Formula, Symmetry, Case, measured, Theory, Remark, Result
Nb3S4, P63/m, "Ir_Nb defect, 1 in 12", -, r²SCAN, -, unit cell dimension a 9.685 angstrom; c lattice constant 3.387 angstrom; average distance from the dopant site to its 8 nearest neighbors 2.629 angstrom; ΔV_atom/V_atom 0.715 %
MgS3Te3Zn5, P3m1, "Sb_S defect (site 1 of 3), 1 in 9", -, r²SCAN, -, unit cell dimension a 4.092 angstrom; c lattice constant 20.67 angstrom; average distance from the dopant site to its 4 nearest neighbors 2.610 angstrom; ΔV_atom/V_atom 1.596 %
V5W4, P-3m1, -, -, r²SCAN, -, unit cell dimension a 4.330 angstrom; c lattice constant 7.942 angstrom
CoCuIn3, P3m1, "Al_In defect (next to 3 Co and 3 Cu), 1 in 18", -, r²SCAN, -, unit cell dimension a 4.394 angstrom; c lattice constant 5.334 angstrom; average distance from the dopant site to its 6 nearest neighbors 2.538 angstrom; ΔV_atom/V_atom -1.327 %
HfO8Zr3, I-42m, -, -, r²SCAN, -, unit cell dimension a 5.081 angstrom; c lattice constant 10.43 angstrom
BeCu, Pm-3m, -, "a = 2.7 Å (γ, CsCl type, equilibrium precipitate in Cu-Be alloy)", r²SCAN, -, unit cell dimension a 2.674 angstrom
Co3Hf2Mn, R-3m, "Cu_Co defect, 1 in 12", -, r²SCAN, -, unit cell dimension a 4.954 angstrom; c lattice constant 11.91 angstrom; average distance from the dopant site to its 6 nearest neighbors 2.488 angstrom; ΔV_atom/V_atom 0.376 %
Fe3B2, P4/mbm, "Ni substituting for Fe (4-fold site), 1 in 24", -, r²SCAN, -, unit cell dimension a 5.509 angstrom; c lattice constant 2.901 angstrom; average distance from the dopant site to its 4 nearest neighbors 2.169 angstrom; ΔV_atom/V_atom -0.433 %
alpha-B2Mo, -, -, "a = 3.05, c = 3.11 Å (C32)", r²SCAN, -, unit cell dimension a 3.017 angstrom; c lattice constant 3.323 angstrom
Mg6CuGa, Amm2, "Mn substituting for Mg (site 2 of 4), 1 in 24", -, r²SCAN, -, unit cell dimension a 4.748 angstrom; average distance from the dopant site to its 12 nearest neighbors 2.930 angstrom; ΔV_atom/V_atom -1.050 %
Ag2HgS4Si, Pmn21, "Au_Hg defect, 1 in 4", -, r²SCAN, -, unit cell dimension a 7.650 angstrom; unit-cell parameter b 6.952 angstrom; c lattice constant 6.670 angstrom; average distance from the dopant site to its 4 nearest neighbors 2.643 angstrom; ΔV_atom/V_atom -0.926 %
Nb2Pd, P4/nmm, -, -, r²SCAN, -, unit cell dimension a 3.305 angstrom; c lattice constant 9.340 angstrom
BaBr2, P31m, -, -, r²SCAN, -, unit cell dimension a 8.539 angstrom; c lattice constant 4.879 angstrom
MgV2Rh3, P4/mmm, -, -, r²SCAN, -, unit cell dimension a 2.842 angstrom; c lattice constant 10.38 angstrom; density 8.611 g/cm3; average distance from each atom to its closest neighbor 2.596 angstrom; minimum atomic pair distance r_min 2.539 angstrom
CGe2Si5, P3m1, -, -, r²SCAN, -, unit cell dimension a 3.715 angstrom; c lattice constant 12.29 angstrom
In2GaF6, C2/m, -, -, r²SCAN, -, unit cell dimension a 7.996 angstrom; unit-cell parameter b 7.228 angstrom; c lattice constant 4.847 angstrom; density 5.295 g/cm3; average distance from each atom to its closest neighbor 1.940 angstrom; average bond length from Ga to its 6 closest atoms 1.892 angstrom
Pt3Al, P4/mbm, -, "a = 5.465, c = 7.804 Å (GaPt3 type, powder XRD with LaB6 standard)", r²SCAN, -, unit cell dimension a 5.480 angstrom; c lattice constant 7.857 angstrom
AsCs2Tl, P21/m, -, -, HSE, -, unit cell dimension a 8.430 angstrom; unit-cell parameter b 5.031 angstrom; c lattice constant 8.562 angstrom; density 5.322 g/cm3; average distance from each atom to its closest neighbor 3.298 angstrom; conventional-cell β 110.5 °
monoclinic GeMnO3, -, -, "a = 9.914, b = 9.273, c = 5.274 Å (298 K, neutron powder diffraction, on the paper's own axes)", r²SCAN, not the ground state, unit cell dimension a 9.926 angstrom; unit-cell parameter b 9.258 angstrom; c lattice constant 5.278 angstrom
BaPtIn3, P4/nmm, -, -, r²SCAN, -, unit cell dimension a 4.859 angstrom; c lattice constant 11.44 angstrom
Al4As2InP3, Imm2, -, -, HSE, -, unit cell dimension a 3.983 angstrom; unit-cell parameter b 19.91 angstrom; c lattice constant 5.638 angstrom; density 3.458 g/cm3; average distance from each atom to its closest neighbor 2.398 angstrom; average bond length from Al to its 4 closest atoms 2.416 angstrom
BaPd5, P6/mmm, "Zn_Pd defect (8-fold site), 1 in 30", -, r²SCAN, -, unit cell dimension a 5.539 angstrom; c lattice constant 4.367 angstrom; average distance from the dopant site to its 8 nearest neighbors 2.662 angstrom; ΔV_atom/V_atom -0.162 %
BaGa2Ni3, P-1, -, -, r²SCAN, -, unit cell dimension a 4.217 angstrom; unit-cell parameter b 7.611 angstrom; c lattice constant 7.921 angstrom; density 6.752 g/cm3; average distance from each atom to its closest neighbor 2.495 angstrom; minimum atomic pair distance r_min 2.341 angstrom
MgIr4Zn2Ga, P4/mmm, -, -, r²SCAN, -, unit cell dimension a 4.273 angstrom; c lattice constant 6.061 angstrom